When Ba2Zn4BiAs3 in P21/m is calculated with r²SCAN, the V/N is 24.8 A^3/atom.
When K1 Mn1 S2 in C2/c, no. 15 is calculated with r²SCAN, the calculated E$_g$ (direct) is 0.72 eV.
We ran an independent-particle absorption spectrum (r2SCAN+rVV10, shifted to HSE06's gap) on KSbSe2 in C2/c (gap: HSE06, wavelength: 589, thickness: 500) and found that its calculated energy of the absorption threshold above the fundamental gap is 0.20 eV, its spread in the absorption edge across light polarizations is 0.50 eV, its α at λ = 589 nm is 2.05 per μm, its theoretical maximum solar cell efficiency for a film 500 nm thick is 20.8 %, its n(589 nm) is 3.10 and its birefringence at a wavelength of 589 nm is 1.018.
We ran r²SCAN on Au3 C6 Cd1 K1 N6 in C2, no. 5 and found that its V/N is 19.8 A^3/atom. As measured, Au3 C6 Cd1 K1 N6 (P312) has a volume of 19.70 Å³/atom (295 K, diffraction).
We ran r²SCAN on LiCuFe4O8 in R3m and found that its total magnetic moment per atom is 0.57 μ_B/atom.
When Bi1 Na1 Zn1 in P6$_3$mc, no. 186 is calculated with r²SCAN, the ρ is 6.74 g/cc, the formation energy ΔE$_{cp}$ relative to the most competing phases is -18 meV per atom, the cohesive energy is 1.90 eV/atom and the DOS at the Fermi level is 0.01 per eV per atom.
When B1 O6 Tm3 in R$\bar{3}$, no. 148 is calculated with GGA-PBE, the ρ is 8.26 g/cc and the formation energy ΔE$_{cp}$ relative to the most competing phases is 95 meV per atom.
When La3Lu4YO12 in Pm is calculated with r²SCAN, the V/N is 14.3 A^3/atom.
When B4 Nb1 S2 Ta3 in P3m1, no. 156 is calculated with r2SCAN+rVV10, the ρ is 9.32 g/cc, the cohesive energy is 7.19 eV/atom and the DOS at the Fermi level is 0.19 per eV per atom.
When B4 Ru5 Th2 in Fmmm, no. 69 is calculated with r²SCAN, the ρ is 10.83 g/cc, the formation energy ΔE$_{cp}$ relative to the most competing phases is 19 meV per atom, the cohesive energy is 6.77 eV/atom and the DOS at the Fermi level is 0.53 per eV per atom.
When Na2 O6 Ru1 Ta1 in P2$_1$/c, no. 14 (double counting: following, kelvin: 600) is calculated with PBEsol+DMFT at 600 K, the magnetic-ion character at the poorer band edge in DMFT, set to 0 if gapless or if a wide band determines the gap is 49 %.
We ran r²SCAN on AcBiTe in I4/mmm and found that its ρ is 8.73 g/cc, its formation energy ΔE$_{cp}$ relative to the most competing phases is 13 meV per atom, its cohesive energy is 4.12 eV/atom and its DOS at the Fermi level is 0.07 per eV per atom.
When H2 N3 Nb4 in P$\bar{3}$m1, no. 164 is calculated with r²SCAN, the G is 125 GPa and the modulus of elasticity is 325 GPa.
We ran r²SCAN on Al1 F4 O2 Sb1 in P2$_1$/c, no. 14 and found that its bulk modulus B$_0$ is 59 GPa.
When Al1 I1 Se1 in P2$_1$/m, no. 11 is calculated with HSE, the calculated energy band gap is 2.47 eV.
When P2 Se6 Sn1 in R3, no. 146 is calculated with r2SCAN+rVV10, the formation enthalpy is -0.23 eV/atom.
We ran r2SCAN+rVV10 on H2 Mn2 O10 Pb1 V2 in C2/m, no. 12 and found that its formation enthalpy is -2.08 eV/atom.
We ran DD-r2SCANH on Mg2Al2Si2O9 in P-3c1 and found that its calculated energy band gap is 9.48 eV.
We ran r²SCAN on Co2 Fe1 Ir2 in P6$_3$/mmc, no. 194 and found that its maximum local magnetic moment is 2.94 μB, its μ_0M_s is 0.21 T, its magnitude of the spin polarisation P at the Fermi energy is 25 % and its min(E$_{non}$-FM) − E$_{FM}$ is -55.1 meV per magnetic atom.
When LiMgAs in F-43m is calculated with HSEsol, the formation enthalpy is -0.86 eV/atom.
When Ru1 Sc1 Zn1 in Cmcm, no. 63 is calculated with r²SCAN, the formation enthalpy is -0.43 eV/atom.
When alpha-AlF$_3$ is calculated with HSE, the formation enthalpy is -3.73 eV/atom. As measured, it has a formation enthalpy of -1511 kJ/mol (298.15 K, evaluated thermochemical table).
We ran GGA-PBE on GdN in Fm-3m and found that its V/N is 15.5 A^3/atom. In experiments on it, the volume is 15.62 Å³/atom (diffraction).
We ran r²SCAN on Ge1 Pt1 S1 in R3, no. 146 and found that its formation enthalpy is -0.67 eV/atom.
We ran HSE on Br4 O1 Ti1 Tl2 in P4mm, no. 99 and found that its calculated E$_g$ (direct) is 2.74 eV.
When Pd2MnSn in Fm-3m is calculated with r²SCAN, the maximum local magnetic moment is 4.21 μB, the μ_0M_s is 0.78 T and the magnitude of the spin polarisation P at the Fermi energy is 10 %. In experiments on it, the ordered moment is 4.2 μB (for Mn) and the saturation moment per atom is 1.058 μB (saturation magnetisation).
We ran r2SCAN+U on Cs2CoVF6 in Pmma and found that its calculated energy band gap is 1.58 eV.
We ran r²SCAN on Mg3Ir3Ga2 in R3m and found that its formation enthalpy is -0.41 eV/atom.
When Cd1 Hf1 Li2 S4 in Pmn2$_1$, no. 31 is calculated with r²SCAN, the ρ is 3.90 g/cc and the cohesive energy is 4.20 eV/atom.
When Br2 Li1 O4 Sb3 in Amm2, no. 38 is calculated with diffusion Monte Carlo on cohesion (with LDA's fixed nodes, against r2SCAN), the cohesive energy correction ΔE$_{coh}$ from diffusion quantum Monte Carlo is -0.03 eV/atom.
When B2 Co2 Mn1 in Cmmm, no. 65 (no spin) is calculated with r²SCAN, the formation enthalpy is 0.10 eV/atom.
When KBiFe2O5 in P4/mmm is calculated with r2SCAN with spin-orbit coupling, self-consistent, the MCA constant K from self-consistent r2SCAN calculations is -1.58 MJ/m³ and the self-consistent r2SCAN magnetic anisotropy energy per magnetic atom is -0.579 meV.